DFT results

Formula	Symmetry	System	Functional	Remark	Result	experiment
Cd₃HgSe₃S	Pm	-	PW91	doubtful: it includes the strain energy of another functional's geometry	Cd₃HgSe₄–Cd₃HgS₄ mixing energy (Pm endmembers as reference) -0.148 meV per atom	-
SrAgAs	P6₃/mmc	-	PET-OMat-S+D3(BJ) (machine-learned potential)	-	atomic volume 24.2 A^3/atom	volume 24.55 Å³/atom (diffraction)
NbSiC₂	P6₃mc	nitrogen dopant on a carbon site (next to 1 Nb and 3 Si), 1 in every 16 substituted	PBE	-	average DOS within approximately ±0.4 eV of the Fermi level 0.451 states/eV per atom	-
GaAl4As5	Imm2	(100) surface, 4.1 Å film	PBEsol	-	valence band maximum below the vacuum level 5.60 eV	-